Simulation summary

Q: What does PBE+D3(BJ) give for AuBr (space group No. 138)?
A: The a-axis lattice constant is 4.206 Å, the unit cell dimension c is 12.34 Å, the ρ_calc is 8.423 g/cc, the ⟨dNN⟩ is 2.485 Å, the shortest bond length from Au to its first coordination sphere is 2.485 Å and the longest Au bond length in the first coordination shell is 2.485 Å.
As measured, it has a = 4.296, c = 12.146 Å (diffraction). As measured, AuBr (phase not stated) has a density of 7.9 g/cm³.

Q: What does GGA-PBEsol give for AlIn2P3 (space group No. 119)?
A: The Debye characteristic temperature from elastic data is 343.1 K.

Q: What does PBE+D3(BJ) give for alarsite (AlAsO4)?
A: The volume per atom is 13.4 Å³/atom.
In experiments on AlAsO4 (P3221), the volume is 13.63 Å³/atom (293 K, diffraction).

Task: estimate the PET-OMat-S (machine-learned potential) result for ordered GaAs0.25Sb0.75 (space group No. 215).
Answer: formation energy -0.17 eV/atom

Q: What does SevenNet-0 (machine-learned potential) give for Mn2HgSeTe2 (space group P3m1) (remark: not the ground state; without LO-TO splitting)?
A: The highest-frequency Γ mode without LO–TO splitting is 186 cm-1.

Q: What does PW91 give for BiHg2I (space group No. 160)?
A: The theoretical VBM–CBM gap is 0.00 eV.

Task: estimate the r²SCAN result for Pt2Si (space group No. 194) (pressurized to 6 GPa).
Answer: volume per atom 14.5 Å³/atom
Experiment gives Pt2Si (I4/mmm) at ambient pressure a volume of 15.49 Å³/atom (diffraction).

Task: estimate the GGA-PBE result for Al3W (space group No. 139).
Answer: ρ_calc 7.200 g/cc, ⟨dNN⟩ 2.717 Å, a-axis lattice constant 3.842 Å, unit cell dimension c 8.273 Å and avg. NN distance at the W site (12 neighbors) 2.788 Å

Task: estimate the GGA-PBE result for CNNbTa (space group No. 156).
Answer: a-axis lattice constant 3.267 Å, unit cell dimension c 5.898 Å, ρ_calc 9.134 g/cc, ⟨dNN⟩ 2.043 Å, shortest bond length from C to its first coordination sphere 2.040 Å and longest C bond length in the first coordination shell 2.091 Å

Task: estimate the MACE-MPA-0 (machine-learned potential) result for CaHf2O6Sr (space group No. 225) (remark: without LO-TO splitting).
Answer: highest-frequency Γ mode without LO–TO splitting 853 cm-1

Task: estimate the RPBE result for Ag5Ge2 (space group R-3m) (-0.5% biaxial strain in the (10-10) plane).
Answer: density of states within about 0.2 eV of the Fermi energy 0.312 states/eV per atom

Q: What does r²SCAN+D3(BJ) give for AgBi2 (space group No. 139)?
A: The theoretical VBM–CBM gap is 0.00 eV.
Experimentally, AgBi2 (phase not stated) has a band gap of 0 eV (a metal, no gap).